Computed values

We ran PBEsol on a two-dimensional crystal of C (carbon) (+2.4% uniaxial strain in its plane, at right angles to a shortest lattice vector) and found that its ⟨dNN⟩ is 1.428 Å, its geometric thickness (center to center of the outermost atoms) is 0.000 Å, its min. C–1NN distance is 1.428 Å, its distance from C to its farthest first-shell neighbor is 1.450 Å and its lateral strain ε_lat (in-plane) is -0.409 %. When BaB6 (barium boride) in Pm-3m, No. 221 (+1.5% biaxial strain in the (111) plane) is calculated with PBEsol, the lowest optical-branch frequency at the BZ center (negative for an imaginary mode) is 171.5 cm⁻¹. We ran SevenNet-0 (machine-learned potential) on Pt2NiPdGe2Si2 in Pm, No. 6 (+4.5% shear strain between [100] and [001]) and found that its strain energy is 4.263 meV/atom and its shear stress is 1.941 GPa. When MgPdTe4 in P2_1/c, No. 14 is calculated with PBEsol, the average volume per atom is 26.4 Å³ per atom. When chalcopyrite magnesium silicon nitride in I-42d, No. 122 (+1% uniaxial strain along [110]) is calculated with PET-OMAD-S+D3(BJ) (machine-learned potential) (remark: without LO-TO splitting), the ω_max(Γ) is 872 cm⁻¹. Measurements on unstrained MgSiN2 (wurtzite-derived orthorhombic, Pna21) find a highest zone-centre phonon of 1026 cm⁻¹ (powder, Raman). We ran rev-vdW-DF2 on 1T-titanium(IV) selenide (+2% biaxial strain in the (0001) plane) (remark: without LO-TO splitting) and found that its ω_max(Γ) is 284 cm⁻¹. When Li7VAs4 in C2/c, No. 15 is calculated with PBE, the maximum spin magnetic moment on a single atom is 0.000 Bohr magnetons. We ran PBEsol on a sheet of V2Te3S (remark: doubtful) and found that its E_vac − EF is 4.87 eV.